| compound | space group | system | theory | result | expt. |
|---|---|---|---|---|---|
| AgI2 | P-6m2 | - | PBE | total magnetic moment per atom 0.0 μB/atom | - |
| Cu5ScSe4 | I-4, tetragonal | - | r²SCAN+rVV10 | E_f -0.5 eV/atom | - |
| Ca2TiO4 | Pnma, orthorhombic | - | r²SCANh | calculated Eg (direct) 5.79 eV; mass density 3.10 g/cm³; energy above the lowest-energy combination of other phases -3 meV atom⁻¹ | - |
| alpha-NaVO3 | - | - | DD-r²SCANH | Eg^dir − Eg (DD-r2SCANH) 0.03 eV | - |
| CaBi2F8 | I4/mmm, tetragonal | - | HSE06 | calculated energy gap 5.1 eV | - |
| CuFeSe2 | Pna2_1, orthorhombic | - | r²SCAN | E_f -0.4 eV/atom | - |
| KLi6BiO6 | R-3m | - | PBE | average volume per atom 11 A^3/atom | volume 10.65 Å³/atom (293 K, diffraction) |
| MoOCl3 | P2_1/c, monoclinic | - | r²SCAN+rVV10 | total magnetic moment per atom 0.0 μB/atom | - |
| PtBe | P2_13, cubic | - | r²SCAN | E_f -0.7 eV/atom | - |
| HfOS | P2_13, cubic | - | PBE | rigidity modulus 57.7 GPa; Young modulus 152 GPa | - |
| KAs(N3) | P-42m, tetragonal | - | r²SCAN+rVV10 | E_f 0.0 eV/atom | - |
| GdIrBi | Pnma, orthorhombic | - | r²SCAN | K0 113 GPa | - |
| Na2MnRhP2 | P4/nmm, tetragonal | - | r²SCAN | average volume per atom 18 A^3/atom | - |
| K2AlH5 | P4/mmm | - | HSE06 | average volume per atom 16 A^3/atom | - |
| TlVO3 | Pbcm | - | r²SCAN | mass density 6.05 g/cm³; energy above the lowest-energy combination of other phases 2 meV atom⁻¹; cohesive energy (E_coh) 5.16 eV/atom | density 6.09 g/cm³ (290 K) |
| LaYAl2 | P2_1/m, monoclinic | - | r²SCAN | maximum on-site magnetic moment 0.10 Bohr magnetons; magnetization 0.06 T; magnitude of the spin polarization at the Fermi level 17 %; magnetic energy difference ΔE = E_other − EFM (lowest-energy other order) 10 meV per magnetic atom | - |
| SrLa2Ni3Sn3 | C2/m, monoclinic | - | r²SCAN | calculated energy gap 0.0 eV | - |
| SrNiF4 | Cmc21 | - | r²SCAN+U | calculated Eg (direct) 5.24 eV | - |
| ScOF | Pca2_1, orthorhombic | - | HSE06+D3 | E_f -3.9 eV/atom | - |
| CdCl2-type CoCl2 | R-3m, rhombohedral | - | r²SCAN+rVV10 | interlayer sliding barrier 1.06 meV/Å^2; interlayer slip barrier (harder-to-shear interface if there are two) 1.06 meV/Å^2 | - |
| chalcopyrite ZnGeN2 | - | - | r²SCAN | E_f -0.3 eV/atom | - |
| MnS2 | P-4m2 | - | PBE | total magnetic moment per atom 0.0 μB/atom | - |
| Sc4CoC2O | P6_3/mmc, hexagonal | spin polarisation off | r²SCAN | mass density 4.34 g/cm³; cohesive energy (E_coh) 5.98 eV/atom; D(EF) 0.263 per eV per atom | - |
| tetragonal MgSiO3 garnet | - | - | r²SCAN | mass density 3.52 g/cm³; energy above the lowest-energy combination of other phases 78 meV atom⁻¹; cohesive energy (E_coh) 5.97 eV/atom | density 3.52 g/cm³ (majorite) |
| GdTcB4 | Cmmm, orthorhombic | - | r²SCAN | mass density 7.91 g/cm³; cohesive energy (E_coh) 6.49 eV/atom; D(EF) 0.21 per eV per atom | - |
| Co(OH)F | Pmn21 | - | r²SCAN+rVV10 | maximum on-site magnetic moment 2.54 Bohr magnetons; magnetization 0.00 T; magnetic energy difference ΔE = E_other − EFM (lowest-energy other order) -39 meV per magnetic atom | - |
| Ca7YIr2 | Cm, monoclinic | - | PBE | mass density 3.75 g/cm³; energy above the lowest-energy combination of other phases 42 meV atom⁻¹; cohesive energy (E_coh) 3.50 eV/atom; D(EF) 0.71 per eV per atom | - |
| V4O2NH | Pm, monoclinic | - | r²SCAN | maximum on-site magnetic moment 1.73 Bohr magnetons; magnetization 0.11 T; magnitude of the spin polarization at the Fermi level 64 %; magnetic energy difference ΔE = E_other − EFM (lowest-energy other order) -174 meV per magnetic atom | - |
| Cs2KAu3Bi2 | R3m, rhombohedral | - | r²SCAN+rVV10 | K0 19 GPa | - |
| Re2P | Pnma, orthorhombic | spin polarisation off | r²SCAN | average volume per atom 14 A^3/atom | Re2P (Pnma): volume 13.62 Å³/atom (diffraction) |
| BaFeMo2O8 | P-3m1, trigonal | - | r²SCAN | mass density 4.22 g/cm³; energy above the lowest-energy combination of other phases 47 meV atom⁻¹; cohesive energy (E_coh) 5.69 eV/atom | - |
| LiOsIF5 | P-1, triclinic | - | r²SCAN | mass density 4.72 g/cm³; cohesive energy (E_coh) 3.93 eV/atom | - |